Computed values

VMnFeGa (space group F-43m) by MS-B86bl (remark: doubtful) => net moment 0.25 μB/atom; vs measured: VMnFeGa (alloy, disordered L2_1-type Heusler, Fe/Mn mixed 50:50, Fm-3m): saturation moment per atom = 0.23 μB (5 K, isothermal magnetization)
Pt$_3$Nb (space group Pm-3m), lattice parameters set to NbIr$_3$ values by PBEsol+D3(BJ) => theoretical band gap 0.00 eV
ReSnSe$_4$ (space group P2/m) by optB88-vdW => energy of formation -0.19 eV/atom
CoNa2S2 (space group Ibam) by LDA => density of states within about 0.2 eV of the Fermi level 0.732 states/eV per atom, spin polarisation near the Fermi level -82.80 %, largest spin moment on one atom 2.133 μB
silver chromium thiophosphate (space group P2/c) by TASK (remark: not the ground state) => largest spin moment on one atom 3.343 μB
LiMgAg2Au3 (space group C2) by r²SCAN => density of states within about 0.2 eV of the Fermi level 0.249 states/eV per atom, shear modulus (Hill average) 23.90 GPa, Young's modulus (Hill average) 65.52 GPa, Poisson's ratio (Hill average) 0.371, longitudinal speed of sound in a polycrystal 3.283 km/s, transverse speed of sound in a polycrystal 1.488 km/s
In$_2$CuAg$_2$Pt (space group P3m1) by r²SCAN => density 11.21 g/cm³, mean distance to the nearest neighbour 2.757 Å, lattice constant a 4.610 Å, lattice constant c 5.669 Å, mean distance from the Pt site to its 14 nearest neighbours 3.022 Å
Pt$_3$Rh$_2$Fe (space group P3m1) by GGA-PBEsol => net moment 0.44 μB/atom
Ag2Tl (space group Cmcm) by HSE => energy of formation 0.06 eV/atom
GeSbTe$_3$ (space group R-3) by v2-sregTM => theoretical smallest direct gap 0.151 eV
CoPt$_3$Ge$_4$ (space group Pm) by HSE => energy of formation -0.46 eV/atom
BiCu$_2$LaO$_2$S$_2$ (space group Cmm2) by GGA-PBEsol (remark: doubtful) => hole mass (harmonic mean over directions) 1.435 m_e